Calculated properties

Be16Ge15SbAs32 (space group P-4); r2SCANh; net magnetic moment: 0.00 μB/atom
Ba8AuTa7O16N8 (space group P4mm); r²SCAN; formation energy: -2.34 eV/atom
ordered ZnSn0.5Si0.5N2 (space group Pmn2_1), indium at the tin position (In_Sn); r2SCAN, against HSE06's band edges; defect's acceptor level, above the valence-band top: 0.48 eV; defect's deepest level, from the nearer band edge: 0.48 eV
RbBaTaS4 (space group Pnma), gap: HSE06, wavelength: 589, thickness: 500; r2SCAN with independent particles and HSE06's gap, at 589 nm; refractive index at 589 nm, if that lies below the direct gap: 2.28; birefringence at 589 nm, if that lies below the direct gap: 0.035
La5IrAu2 (space group Pbam); r2SCAN+rVV10; bulk modulus: 50 GPa
Ta5Al3C (space group P63/mcm), (10-10) surface; r²SCAN; surface energy: 2.35 J/m2
CdAlSbTe (space group Pmn2_1); r2SCAN+rVV10, without spin-orbit coupling, over all directions; mean electron effective mass: 0.11 m_e
ScPdZn (space group P-62m), neutral Pd vacancy; r²SCAN; change of the net moment by a vacancy: 0.00 μB
Ca7MgNb8F48 (space group P-1); r²SCAN; volume: 17.1 Å³/atom
AgPS3 (space group C2/m); r2SCAN+rVV10; bulk modulus: 27 GPa
γ-Sr2GeSe4; DD-r2SCANH with spin-orbit coupling; calculated band gap: 3.17 eV; vs measured: band gap = 2.0 eV (optical)
Cr3Al (space group P4/mmm); r²SCAN; shear modulus: 118 GPa; Young's modulus: 267 GPa
scandium monobromide (space group R-3m); r2SCAN+rVV10; energy above competing phases: 24 meV/atom; states at Fermi level: 0.59 per eV per atom
HfZnAl (space group Cmmm); r²SCAN; volume: 17.0 Å³/atom
(2 0 1) Na2MgBr4 surface (space group Cmmm); r2SCAN+rVV10; surface energy: 0.22 J/m2
Ca2AuGa5 (space group Cmcm); r²SCAN; volume: 20.3 Å³/atom